Within HSE06+D3(BJ), 1T-tantalum ditelluride [#164] is found to have a volume per atom of 24.4 Å³ per atom. Experimentally, TaTe2 (C2/m) has a volume of 26.32 Å³/atom (diffraction). Within HSEsol, GaHg2CuS4 [#121] is found to have a CBM effective mass of 0.12 m0. ZnAu4Al3 [#123] was studied in DFT-LDA, where its DOS near E_F (about ±0.2 eV) equals 0.258 states/eV per atom. CuCaO2 [#123] (biaxial ε_∥ = +1.6%, (110) plane) was studied in MS-PBEl, where its volume per atom equals 12.4 Å³ per atom. Within PBEsol+SOC, Cr7Ta [#139] is found to have a calculated bandgap energy of 0.00 eV. SnZrHf2Se8 [#156] was studied in r2SCAN+D3(BJ) (remark: without LO-TO splitting), where its highest phonon wavenumber at q = 0 (without LO–TO splitting) equals 267 cm^-1. Within PET-MAD-S 1.6 (machine-learned potential), BaHN [Pnma] (remark: without LO-TO splitting) is found to have a highest phonon wavenumber at q = 0 (without LO–TO splitting) of 3208 cm^-1. CaPdAs2O6 [R3] was studied in WC, where its volume per atom equals 14.2 Å³ per atom.